DFT results

Q: What does r²SCAN+rVV10 give for In2Sn2S5 (space group P21/m)?
A: The cell volume per atom is 23.5 Å³/atom.

Task: estimate the r²SCAN+U result for FeSrSi$_2$O$_6$ (space group Pbca).
Answer: cell volume per atom 11.8 Å³/atom

Q: What does r²SCAN give for Ge$_3$MoN$_4$ (space group P6$_3$)?
A: The cell volume per atom is 19.1 Å³/atom.

Task: estimate the r²SCAN+U result for In$_2$CrO$_3$ (indium chromium oxide) (space group P1).
Answer: cell volume per atom 13.8 Å³/atom

Q: What does r²SCAN give for intermetallic Ti$_2$Mo$_3$Al$_5$ (space group R-3m)?
A: The cell volume per atom is 15.5 Å³/atom.

Task: estimate the r²SCAN+U result for Na$_3$MnO$_4$ (sodium manganese oxide) (space group Pmn2$_1$).
Answer: cell volume per atom 14.5 Å³/atom

Q: What does r²SCAN give for intermetallic HfNbMn$_2$ (space group Fm-3m) (spin polarization neglected)?
A: The cell volume per atom is 14.8 Å³/atom.

Q: What does r²SCAN give for In$_4$Si (indium silicide) (space group P-3)?
A: The cell volume per atom is 25.0 Å³/atom.

Q: What does r²SCAN give for intermetallic CrAgAl$_2$ (space group P4/mmm)?
A: The cell volume per atom is 15.1 Å³/atom.

Task: estimate the r²SCAN result for intermetallic CsRbAu$_2$ (space group Amm2).
Answer: cell volume per atom 38.2 Å³/atom

Q: What does r²SCAN give for intermetallic MnOs$_4$Ga (space group P-3m1)?
A: The cell volume per atom is 14.1 Å³/atom.

Q: What does HSE06 give for chromium(III) oxide (space group R32)?
A: The cell volume per atom is 9.6 Å³/atom.
Experiment gives Cr2O3 (R-3c) a volume of 9.64 Å³/atom (diffraction).